Calculated properties

Within DFT-r2SCAN, substitutional Al on the Zn site (AlZn) (site 4 of 4) in Mg2Zn4SSe5 (P3m1, trigonal) (6.25% Al) is found to have an a-axis lattice constant of 4.045 Å, a unit cell dimension c of 19.88 Å, an average distance from the impurity site to the 4 nearest atoms of 2.429 Å and a per-atom volume change ΔV/V_0 of 0.622 %.
Within DFT-r2SCAN, HfNb2CN2 (I4mm, tetragonal) is found to have an a-axis lattice constant of 3.150 Å and a unit cell dimension c of 13.66 Å.
Within DFT-r2SCAN, intermetallic CaZnSn (P63mc, hexagonal) is found to have an a-axis lattice constant of 4.644 Å, a unit cell dimension c of 7.582 Å, a ρ of 5.258 g/cc, a mean distance to the closest neighbouring atom of 2.859 Å and a shortest interatomic distance of 2.769 Å. Experimentally, it has a = 4.655, c = 7.628 Å (diffraction).
Within DFT-r2SCAN, substitutional Sc on the Y site (ScY) (next to 2 Ir and 4 Te) in yttrium iridium telluride Y4IrTe3 (Cmmm, orthorhombic) (1 in 16) is found to have an a-axis lattice constant of 8.834 Å, a length of lattice vector b of 12.24 Å, a unit cell dimension c of 4.211 Å, an average distance from the impurity site to the 6 nearest atoms of 3.034 Å and a per-atom volume change ΔV/V_0 of -0.780 %.
intermetallic Cu6InGa (P-6m2, hexagonal) was studied in DFT-r2SCAN, where its a-axis lattice constant equals 5.310 Å and its unit cell dimension c equals 4.261 Å.
Within DFT-r2SCAN, the scandium indium nitride Sc2InN (P63/mmc, hexagonal) is found to have an a-axis lattice constant of 3.267 Å, a unit cell dimension c of 14.84 Å, a ρ of 5.296 g/cc, a mean distance to the closest neighbouring atom of 2.461 Å and a shortest interatomic distance of 2.235 Å.
Substitutional Ge on the Si site (GeSi) (site 3 of 3) in manganese iron silicide Mn3Fe8Si5 (Pm-3m, cubic) (10% Ge) was studied in DFT-PBEsol, where its a-axis lattice constant equals 5.518 Å, its average distance from the impurity site to the 8 nearest atoms equals 2.411 Å and its per-atom volume change ΔV/V_0 equals 0.685 %.
Within DFT-r2SCAN, substitutional N on the O site (NO) (next to 6 Mg) in magnesium manganese iron oxide Mg6MnFeO8 (P4/mmm, tetragonal) (1 in 16) is found to have an a-axis lattice constant of 4.258 Å, a unit cell dimension c of 8.499 Å, an average distance from the impurity site to the 6 nearest atoms of 2.079 Å and a per-atom volume change ΔV/V_0 of 0.115 %.
TiSiO4 (Cmmm) was studied in DFT-r2SCAN, where its a-axis lattice constant equals 6.223 Å, its length of lattice vector b equals 6.292 Å, its unit cell dimension c equals 2.794 Å, its ρ equals 4.249 g/cc, its mean distance to the closest neighbouring atom equals 1.822 Å and its shortest interatomic distance equals 1.799 Å.
Within DFT-HSE06, KSrBrI2 (Cmcm, orthorhombic) is found to have an a-axis lattice constant of 4.771 Å, a length of lattice vector b of 15.57 Å and a unit cell dimension c of 11.27 Å.
the barium titanium hydride BaTiH4 (R-3m, rhombohedral) was studied in DFT-r2SCAN, where its a-axis lattice constant equals 3.535 Å, its unit cell dimension c equals 19.57 Å, its ρ equals 4.451 g/cc, its mean distance to the closest neighbouring atom equals 2.029 Å and its shortest interatomic distance equals 1.838 Å.
Substitutional As on the Al site (AsAl) in β-silver aluminum oxide (1 in 8) was studied in DFT-r2SCAN, where its a-axis lattice constant equals 5.450 Å, its length of lattice vector b equals 7.035 Å, its unit cell dimension c equals 5.356 Å, its average distance from the impurity site to the 4 nearest atoms equals 1.864 Å and its per-atom volume change ΔV/V_0 equals 0.290 %.
Mg3Se2S (Cm, monoclinic) was studied in DFT-r2SCAN, where its a-axis lattice constant equals 7.152 Å, its length of lattice vector b equals 4.130 Å, its unit cell dimension c equals 10.13 Å, its ρ equals 2.918 g/cc, its mean distance to the closest neighbouring atom equals 2.506 Å and its mean nearest-neighbour (NN) distance of sulfur for a coordination number of 4 equals 2.484 Å.
Within DFT-HSE06, substitutional Br on the Cl site (BrCl) (site 2 of 2) in thallium cadmium trichloride (Imma, orthorhombic) (1 in 18) is found to have an a-axis lattice constant of 7.388 Å, a length of lattice vector b of 10.25 Å, a unit cell dimension c of 7.434 Å, an average distance from the impurity site to the 2 nearest atoms of 2.788 Å and a per-atom volume change ΔV/V_0 of 0.807 %.
intermetallic TiTaNbIr (F-43m, cubic) was studied in DFT-r2SCAN, where its a-axis lattice constant equals 6.368 Å.
Within DFT-r2SCAN, Ga7P6As (Cm, monoclinic) is found to have an a-axis lattice constant of 12.85 Å, a length of lattice vector b of 3.878 Å and a unit cell dimension c of 11.62 Å.